[MACE-MPA-0 (machine-learned potential)] Ag2TiCrS4 (P2/m), on the lattice of Na2TiCrS4 (remark: without LO-TO splitting): highest optical phonon frequency at Γ = 282 cm⁻¹
[AM05] Ba2AuCu (Fm-3m) (remark: without LO-TO splitting): highest optical phonon frequency at Γ = 89 cm⁻¹
[DFT-PBEsol] Sr₃GeO₅ (P4̄3m, no. 215) (remark: without LO-TO splitting): highest optical phonon frequency at Γ = 734 cm⁻¹
[DFT-PBEsol] SnGe₅N₈ (F4̄3m, no. 216), under biaxial strain of +1.6% in the (001) plane (remark: without LO-TO splitting): highest optical phonon frequency at Γ = 859 cm⁻¹
[DFT-PBEsol] K4CdBi2 (R-3m) (remark: without LO-TO splitting): highest optical phonon frequency at Γ = 194 cm⁻¹
[rev-vdW-DF2] epsilon-indium monoselenide (remark: without LO-TO splitting): highest optical phonon frequency at Γ = 218 cm⁻¹; vs observed: highest zone-centre phonon 226 cm⁻¹ (Raman scattering)
[HISS] Cu₂AlBS₄ (I4̄, no. 82), under biaxial strain of +1.6% in the (001) plane (remark: without LO-TO splitting): highest optical phonon frequency at Γ = 659 cm⁻¹
[rVV10] AlBiSe (P2₁/m, no. 11), uniaxial [010] strain of +2.4%, laterally clamped (remark: without LO-TO splitting): highest optical phonon frequency at Γ = 357 cm⁻¹